DFT results

When orthorhombic Rh4Ni (Immm) is calculated with DFT-HSE06, the elastic Debye temperature is 468.3 K.

When rhombohedral CdAl4Sb4S (R3m) is calculated with DFT-HSE06, the energy of formation is -0.40 eV per atom.

We ran DFT-PBEsol on hexagonal ordered Ta0.5Nb0.5N (P-6) (same cell size and shape as TaWN2) and found that its density of states within about 0.4 eV of the Fermi level is 0.165 states/eV per atom.

When rhombohedral Li2Hg2PSb (R3m) (same cell size and shape as Li2Cd2PSb) is calculated with DFT-PBEsol, the lowest optical phonon at the zone centre (negative if imaginary) is 27.41 cm⁻¹.

We ran r²SCAN+D3(BJ) on trigonal HgAlSCl (P3m1) and found that its energy of formation is -1.10 eV per atom.

When B3PN2 (Cmcm) is calculated with rVV10, the volume is 11.5 Å³ per atom.

We ran DFT-HSE06 on trigonal MgZn2Se2Te (P3m1) and found that its calculated band gap is 1.45 eV.

When tetragonal InAl2NP2 (I-4m2) (-3% [001] uniaxial strain) is calculated with DFT-HSE06, the calculated band gap is 1.33 eV.

We ran rVV10 on β-krypton difluoride (P42/mnm) (under 1.5 GPa) (remark: without LO-TO splitting) and found that its top optical phonon is 502 cm⁻¹.

We ran SevenNet-0 (machine-learned potential) on monoclinic SrAl4O7 (strontium dialuminate) (C2/c) (-1% [010] uniaxial strain) and found that its volume is 13.4 Å³ per atom. As measured, unstrained SrAl4O7 (C2/c) has a volume of 13.03 Å³/atom (diffraction).

When tetragonal LiBSiS4 (I-4) is calculated with DFT-PBEsol, the lowest optical phonon at the zone centre (negative if imaginary) is 123.3 cm⁻¹, the mean electronic relative permittivity is 5.428, the mean lattice thermal conductivity at 300 K is 9.011 W/(m K), the lattice thermal conductivity across the c axis at 300 K is 8.534 W/(m K), the lattice thermal conductivity along the c axis at 300 K is 9.965 W/(m K) and the mean lattice thermal conductivity at 300 K with a single isotope of each element is 9.098 W/(m K).

We ran PET-MAD-S 1.6 (machine-learned potential) on rhombohedral Rb2I2BrCl3 (R3m) and found that its energy of formation is -1.29 eV per atom.

We ran DFT-PBEsol on tetragonal TaW2Mo5 (I4/mmm) and found that its energy of formation is -0.08 eV per atom.

We ran DFT (LDA) on RbO2Cl (Cmcm) and found that its volume is 18.2 Å³ per atom.

When 3R-zirconium dichloride (R3m) is calculated with HSE06+D3, the calculated band gap is 1.43 eV.

When rhombohedral CsFeF6 (R-3m) is calculated with B1WC, the volume is 17.5 Å³ per atom.